formula; space group; system; theory; result; lab value
Ca₂P₂S₆; No. 14; -; r2SCAN with independent particles and HSE06's gap, at long wavelengths; "long-wave birefringence by independent particles 0.064; long-wave refractive index by independent particles 2.27"; -
Li₄Br₃Cl; No. 166; -; HSE06, on the structure from r2SCAN+rVV10, of the electrons alone, at long wavelengths; "birefringence in HSE06 0.006; refractive index in HSE06 1.782"; -
LiPtGa₂; No. 225; compare: mixture; LDA; "volume in LDA 13.67 Å³ per atom; formation energy in LDA -0.664 eV per atom"; volume = 13.87 Å³/atom (diffraction)
La₂HgS₂Br₄; No. 12; -; r²SCAN; electronic permittivity by r2SCAN 4.66; -
antiferroelectric PbZrO₃; -; -; r²SCAN; electronic permittivity by r2SCAN 5.65; electronic permittivity = 4.8
AuCrTeSe; No. 160; -; r2SCAN+rVV10; mean electron effective mass 0.70 m_e; -
TaO(AsO₄); No. 85; -; r²SCAN; net magnetic moment 0.00 μB/atom; -
hexagonal BiPO₄; No. 152; -; at 0 K, r2SCAN; "largest clamped Pockels coefficient r 7.13 pm/V; largest clamped n³r over the permittivity along the field 1.99 pm/V; clamped n³r in the best direction 42.7 pm/V"; -
Bi₂Te₃; No. 71; -; r2SCAN+rVV10; volume 35.9 Å³/atom; Bi2Te3 (R-3m): volume = 33.95 Å³/atom (diffraction)
Na2PtI6; Fm-3m; -; r²SCAN; "density 4.80 g/cm³; energy above competing phases 105 meV/atom; cohesive energy 2.36 eV/atom"; -
SnClF; No. 62; gap: HSE06, wavelength: 532, thickness: 500; PBE with spin-orbit coupling, by independent particles and with the shift to HSE06's gap, at long wavelengths; "long-wave refractive index by independent particles with spin-orbit coupling 2.04; long-wave birefringence by independent particles with spin-orbit coupling 0.101"; -
wurtzite ZnO; No. 186; -; r2SCAN, of the electrons alone, at long wavelengths; "refractive index 2.091; birefringence 0.015"; refractive index = 2.02 (hexagonal, anisotropic), size of the birefringence = 0.016 (hexagonal, at 589 nm)